1. Sc3SiSe2 (space group #71): mBEEF mean atomic volume 20.8 A^3/atom
2. MnCo2Pt (space group #123): HSE06 mean atomic volume 13.7 A^3/atom
3. Be4S3O (space group #38): PBEsol mean atomic volume 12.7 A^3/atom
4. Cs2CaI3Cl (space group #71): r2SCAN+D3(BJ) mean atomic volume 45.4 A^3/atom
5. ZrNi2Cu3 (space group #191): HSE06 mean atomic volume 13.3 A^3/atom
6. Sr3La3AlGa2Si3 (space group #5): PET-OMat-S (machine-learned potential) mean atomic volume 28.3 A^3/atom
7. CdZn3Sn2O8 (space group #166): r2SCAN mean atomic volume 12.1 A^3/atom
8. BaLuPd2P2 (space group C2/m): HISS mean atomic volume 20.9 A^3/atom
9. InAl3As2Sb2 (space group R3m), at 1.5 GPa: r2SCAN mean atomic volume 26.9 A^3/atom
10. Rb2N2F (space group #12): LDA mean atomic volume 19.6 A^3/atom
11. ordered Hf0.5Zr0.5Ge (space group #166): r2SCAN mean atomic volume 20.2 A^3/atom
12. Ni8Ga (space group #139): HSE06 (remark: doubtful) mean atomic volume 11.3 A^3/atom
13. Y2InBiO7 (space group #40): PBEsol mean atomic volume 13.4 A^3/atom
14. TiNiAs (space group #194): MS-PBEl (remark: doubtful: it relaxed to a cell whose proportions differ from the given one's by over 8%) mean atomic volume 14.3 A^3/atom
15. W2Co3Al (space group #65), biaxial ε∥ = -2.4%, (001) plane: r2SCAN mean atomic volume 12.0 A^3/atom
16. CuAlCOCl4 (space group #2): HSE06+D3(BJ) mean atomic volume 23.0 A^3/atom [experiment: volume = 24.41 Å³/atom (298 K, diffraction)]